Simulation summary

- ZrNb3C4 (space group Pmmm): DFT (PBEsol) mean density of states in a window of roughly ±0.2 eV centred on E_F 0.358 states/eV per atom, Hill shear modulus 205.2 GPa, E_VRH 500.9 GPa, ν_VRH 0.220, longitudinal sound speed in the polycrystalline material 8.667 km s⁻¹, v_t (polycrystal) 5.192 km s⁻¹
- Sc2SbBi (space group P6_3/mmc): vdW-DF3-opt1 mean density of states in a window of roughly ±0.2 eV centred on E_F 0.231 states/eV per atom
- Sr2PtAl (space group R3m): r²SCAN+rVV10 mean density of states in a window of roughly ±0.2 eV centred on E_F 0.771 states/eV per atom, mean carrier speed at the Fermi energy 4.458 10⁵ m/s
- Sn2TaS3Te3 (space group P3m1): HSE06 hybrid DFT mean density of states in a window of roughly ±0.2 eV centred on E_F 0.432 states/eV per atom
- AgCuIn (space group I4mm), -3% biaxial strain in the (100) plane: r2SCAN meta-GGA mean density of states in a window of roughly ±0.2 eV centred on E_F 0.237 states/eV per atom, mean carrier speed at the Fermi energy 12.14 10⁵ m/s, strain energy 1.132 meV atom⁻¹, half-trace of the in-plane stress tensor (compression negative) -0.522 GPa
- In2AlP2As (space group P-3m1): r2SCAN meta-GGA mean density of states in a window of roughly ±0.2 eV centred on E_F 0.404 states/eV per atom
- tetrataenite (NiFe), +1.2% shear strain between [001] and [100]: DFT (PBEsol) mean density of states in a window of roughly ±0.2 eV centred on E_F 0.633 states/eV per atom, mean carrier speed at the Fermi energy 4.499 10⁵ m/s, spin polarization around the Fermi energy -33.27 %, maximum local spin moment 2.609 μB, strain energy 0.812 meV atom⁻¹, τ_shear 1.720 GPa [measured: unstrained NiFe (alloy, Fm-3m): ordered moment = 2.6 μB (for Fe, neutron diffuse scattering)]
- TiPd2 (space group I4/mmm): DFT-LDA mean density of states in a window of roughly ±0.2 eV centred on E_F 0.681 states/eV per atom, mean carrier speed at the Fermi energy 3.279 10⁵ m/s
- NbTi2Ru (space group P4/mmm): TM mean density of states in a window of roughly ±0.2 eV centred on E_F 0.882 states/eV per atom, mean carrier speed at the Fermi energy 3.894 10⁵ m/s
- Y2TeSe (space group R3m), +0.75% uniaxial strain along [11-20]: r²SCAN+SOC mean density of states in a window of roughly ±0.2 eV centred on E_F 0.179 states/eV per atom
- In2SSeTe (space group P2_1/m): rVV10 mean density of states in a window of roughly ±0.2 eV centred on E_F 0.148 states/eV per atom
- LaGa6Si (space group P4/mmm), on the lattice of LaGa6Al: optB88-vdW (remark: doubtful) mean density of states in a window of roughly ±0.2 eV centred on E_F 0.391 states/eV per atom